AM05 gives hexagonal close-packed Mg a volume of 23 Å³ per atom. In the lab, Mg (P63/mmc) shows a volume of 23.24 Å³/atom (diffraction).
vdW-DF3-opt2 predicts that CaC2-type BaC2 has a volume of 22 Å³ per atom.
DFT-r2SCAN predicts that B2 CoZr (Pm-3m) has a volume of 17 Å³ per atom. Experimentally, it has a volume of 16.29 Å³/atom (diffraction).
vdW-DF2 predicts that argyrodite Ag8GeS6 (remark: it relaxed far from the starting structure) has a volume of 23 Å³ per atom. In experiments on Ag8GeS6 (Pna21), the volume is 19.99 Å³/atom (diffraction).